How well do first-principles methods describe Cr3Si-type Nb3Os?

Band gap: calculated: PBEsol+SOC 0.00 eV; revPBE 0.00 eV; TPSS 0.00 eV; MS2 0.00 eV; WC 0.00 eV; LDA 0.00 eV; r2SCAN 0.00 eV; PBE 0.00 eV; PBEsol 0.00 eV | expt.: 0 eV (A15, a metal, no gap)
Density: calculated: r2SCAN 11.42 g/cm³; PBE 11.35 g/cm³; PBEsol 11.67 g/cm³ | expt.: 11.59 g/cm³
Volume: calculated: PBEsol 16.68 Å³/atom; PET-OMAD-S (machine-learned potential) 16.75 Å³/atom; PBE 17.18 Å³/atom; r2SCAN 17.04 Å³/atom; SevenNet-l3i5 (machine-learned potential) 17.36 Å³/atom; WC 16.7 Å³/atom; SevenNet-0 (machine-learned potential) 17.38 Å³/atom; PET-OMat-S (machine-learned potential) 17.38 Å³/atom; LDA 16.39 Å³/atom; revPBE 17.32 Å³/atom | expt.: 16.79 Å³/atom (diffraction); 16.93 Å³/atom (diffraction)